Computed values

crystal, symmetry, system, functional, remark, result, experiment
Ni2HoGe, Pnma, -, PBE, -, volume 15.8 Å^3/atom, -
Ge3P4, P31c, -, PBEsol, doubtful: the gap is so narrow that the bands may be crossed or inverted, calculated minimum direct band gap 0.139 eV, -
Co2Pd4Si3, Amm2, -, PET-OMat-S (machine-learned potential), -, volume 13.3 Å^3/atom, -
NaGaSSe, -, "sheet, on the lattice of InGaSSe", r2SCAN+D4, doubtful, E_vac − EF 5.50 eV, -
NaMg2Ta3O10, P4/mmm, -, PBE, -, lowest optical phonon frequency at Γ (imaginary shown as negative) -175.6 cm-1, -
NbTiHf2N4, Pmn21, +1% biaxial strain in the (001) plane, rSCAN, -, volume 11.0 Å^3/atom, -
Sc2YN3, P4/mmm, -0.75% biaxial strain in the (100) plane, LDA, -, energy relative to the unstrained structure 2.151 meV atom⁻¹; ⟨σ∥⟩ (tension positive) -3.567 GPa, -
CsCl-type AlRh, -, at 12 GPa, r2SCAN, without LO-TO splitting, highest phonon wavenumber at q = 0 (without LO–TO splitting) 324 cm-1, -
HgZnSe2, P3m1, -2% uniaxial strain along [0001], Stillinger-Weber (force field), without LO-TO splitting, highest phonon wavenumber at q = 0 (without LO–TO splitting) 320 cm-1, -
wurtzite AlSb, P63mc, -2.4% biaxial strain in the (11-20) plane, PBEsol, -, volume 28.2 Å^3/atom, unstrained AlSb (F-43m): volume = 28.86 Å³/atom (diffraction)
Sn4Ag3Au2Cu3, P2/m, -, PBE, -, volume 19.5 Å^3/atom, -
ordered Ge0.625Si0.375, Cm, -3% uniaxial strain along [010], Tersoff (force field), -, volume 21.3 Å^3/atom, -
VBrCl, Cm, at 2 GPa, LDA, -, magnetization M 0.00 μB per atom, -
SnHf, Pm-3m, -, PBEsol, -, electronic density of states near the Fermi level (within about 0.2 eV) 1.298 states/eV per atom; Fermi-surface average of vF 3.703 10⁵ m/s; relative energy vs. the P213 polymorph 201.2 meV atom⁻¹, -
ordered Sc0.5Ga0.5N, R-3m, -, SevenNet-0+D3(BJ) (machine-learned potential), -, volume 10.4 Å^3/atom, -
CaMgO2, R-3m, -, PBE, -, energy relative to the P4/mmm ordering -72.99 meV atom⁻¹, -
graphite (C), P63/mmc, +2.25% shear strain between [1-100] and [11-20], GFN1-xTB (tight binding), -, lowest optical phonon frequency at Γ (imaginary shown as negative) 20.98 cm-1, -
AlGa2P3, Imm2, -, HSE06@PBE, -, calculated minimum direct band gap 2.809 eV, -
In6PAs2Sb3, Cm, -1% biaxial strain in the (100) plane, PBE, -, electronic density of states near the Fermi level (within about 0.4 eV) 0.408 states/eV per atom; energy relative to the unstrained structure 1.435 meV atom⁻¹; ⟨σ∥⟩ (tension positive) -0.617 GPa, -
chalcopyrite ZnSnP2, I-42d, -, PBE, -, calculated Eg 0.70 eV, "band gap = 1.64 eV (chalcopyrite, photoelectrochemical measurement)"
tetragonal SrSnO3, I4/mcm, -, r2SCAN, doubtful, harmonic average of the effective mass of holes over crystal directions 1.799 mₑ, -
TaWMo2Se8, P3m1, -2% biaxial strain in the (0001) plane, PBE+D3(BJ), -, volume 19.5 Å^3/atom, -
Sb2O3, Pccn, +4.5% biaxial strain in the (001) plane, PBEsol, -, calculated minimum direct band gap 2.265 eV, "Sb2O3 (Pccn): optical gap = 3.32 eV (taking the transition as direct, at an unstated temperature, by diffuse reflectance, on a powder)"
LiMg6GaO8, P4/mmm, +1% uniaxial strain along [110], vdW-DF-cx, -, harmonic average of the effective mass of holes over crystal directions 1.422 mₑ, -
ordered KTa0.5Nb0.5O3, R-3m, -, LDA, -, volume 12.4 Å^3/atom, -
CuAu-I ordered In0.5Ga0.5As, -, +1.5% uniaxial strain along [110], PET-MAD-S 1.6 (machine-learned potential), -, energy relative to the unstrained structure 1.130 meV atom⁻¹; longitudinal stress in uniaxial tension (+) or compression (−) 0.915 GPa, -
CrHfC2, P4/mmm, -, revTPSS, not the ground state, calculated Eg 0.00 eV, -
In2Al3P2As3, Imm2, on the lattice of Ga2Al3P2As3, PBEsol, -, mean nearest-neighbor separation 2.386 angstrom; mean distance d_avg of the 4 nearest atoms from the In site 2.499 angstrom, -
TaAgO3, R-3c, -, r2SCAN, -, average electron effective mass 0.47 mₑ, -
AlGaO3, Cm, -, WC, doubtful: it includes the strain energy of another functional's geometry, ΔEf -2.44 eV/atom, -
rhombohedral TiBaO3, -, -, LDA, -, ΔEf -3.52 eV/atom, "TiBaO3 (P4mm): formation enthalpy = -1659.8 kJ/mol, or -3.4405 eV/atom (298 K)"
AlB2-type YB2, -, -1% biaxial strain in the (0001) plane, PBE, -, volume 11.9 Å^3/atom, unstrained YB2 (P6/mmm): volume = 11.98 Å³/atom (diffraction)